## TaWCo6 (P-6m2)
PBE results
cell parameter a: 5.134 Å
unit-cell parameter c: 4.124 Å
crystallographic density Dx: 12.67 g/cm³
average distance from each atom to its closest neighbor: 2.490 Å
shortest Ta–neighbor distance in the first coordination shell: 2.567 Å
longest Ta bond length in the first coordination shell: 2.583 Å

## zincblende chromium(II) selenide
PBEsol results
DOS within ~0.2 eV of EF: 0.659 states/eV per atom
average vF: 4.396 10⁵ m/s
electron spin polarization in an energy window around EF: 98.67 %
highest spin magnetic moment among all atomic sites: 3.730 μB
relative energy E_rel vs. the NiAs-type polymorph: 218.7 meV atom⁻¹
lab value: CrSe (phase not stated): ordered moment = 2.9 μB (for Cr, in the basal plane, only the component perpendicular to c; non-collinear umbrella structure, total moment is larger, neutron diffraction)

## cubic perovskite silver niobate
PBEsol results
enthalpy of formation: -1.86 eV/atom

## LiPt2CuO6 (R32)
r2SCAN results
remark: doubtful: it includes the strain energy of another functional's geometry
enthalpy of formation: -0.72 eV/atom

## CdMnO3 (I4/mcm)
PBEsol results
total magnetic moment per atom: 0.00 μ_B/atom

## half-Heusler TiPtSn (F-43m), +1.5% biaxial strain in the (001) plane
PBEsol results
remark: without LO-TO splitting
highest Γ-point phonon frequency: 223 cm⁻¹

## Al2SeS, ultrathin sheet, +0.75% in-plane biaxial strain
HSE06 results
ionization potential (IP): 6.60 eV

## Cr3Co3B (Fd-3m)
PBE results
calculated E_CBM − E_VBM over the mesh k-points only (may exceed the true Eg, taken as 0 if below 0.1 eV): 0.00 eV

## WMoS3Se (P3m1)
GFN1-xTB (tight binding) results
direction-averaged hole mass mh (harmonic mean): 0.671 m₀

## Ba3VRh2O9 (P63/mmc)
PBE+U results
enthalpy of formation: -2.38 eV/atom

## Cu2Mn2AsBi (P4mm)
SevenNet-l3i5 (machine-learned potential) results
C44: 17.98 GPa

## Ni6MnO8 (R-3m), biaxial ε∥ = +1%, (0001) plane
PET-OMat-S (machine-learned potential) results
mean atomic volume: 10.1 Å³/atom
lab value: unstrained Ni6MnO8 (Fm-3m): volume = 9.60 Å³/atom (diffraction)

## Heusler MnNi2Ge (Fm-3m)
PBE results
crystallographic density Dx: 8.312 g/cm³
average distance from each atom to its closest neighbor: 2.514 Å
cell parameter a: 5.806 Å
avg. NN distance at the Ni site (8 neighbors): 2.514 Å
lab value: a = 5.822 Å (L2_1 Heusler, cubic, 300 K, x-ray diffraction)

## trigonal Se (P3121)
LDA results
electron effective mass: 0.18 m₀

## cubic perovskite barium stannate, biaxial ε∥ = -2%, (111) plane
PW91 results
calculated smallest valence-to-conduction band gap at the same k-point: 1.314 eV
lab value: unstrained BaSnO3 (Pm-3m): smallest direct gap = 3.5 eV (single crystal, onset of direct absorption, approximate, ellipsometry)

## AlB3N4 (Pmm2), pressure: 1.5 GPa
rev-vdW-DF2 results
calculated energy gap: 2.71 eV